First-principles data

compound, space group, system, experiment, method, calculated band gap [eV]
MgBeMn₂Te₄, #8, +1.5% uniaxial strain parallel to [010], -, GW (G₀W₀@r2SCAN), 3.05
Tl₂SCl₄Br₂, #139, -, -, PBEsol, 1.56
Zn₄SSe₂Te, #160, -, -, AK13, 1.71
cadmium telluride, #164, -, "CdTe (sphalerite, F-43m): band gap 1.5 eV (at Γ)", r2SCAN+D3(BJ), 1.14
Nb2CoAl4, Cm, spins alternating (001) planes, -, HSE06, 0.00
Cu₄Cd₃PbBi₄, #215, -, -, HSE06, 0.00
Nb₂MoO₈, #35, at a pressure of 2.5 GPa, -, GW (G₀W₀@r2SCAN), 2.47
Lu₂ScAgO₆, #2, -, -, r2SCAN, 1.28
CrRuP, #62, at a pressure of 7.5 GPa, -, r2SCANh, 0.47
Ti₂Cu₃, #139, "+1% equibiaxial strain in (001), other strain components zero", -, r2SCAN, 0.00
Ga2Te5, Cmc21, +0.8% uniaxial strain along [100], "Ga2Te5 (I4/m): smallest direct gap 1.36 eV (film, optical absorption corrected for scattering)", GW (G₀W₀@r2SCAN), 1.34
BaSrTi₂Sn₄O₁₂, #107, (001)-plane biaxial strain: +2%, -, M06-2X, 5.32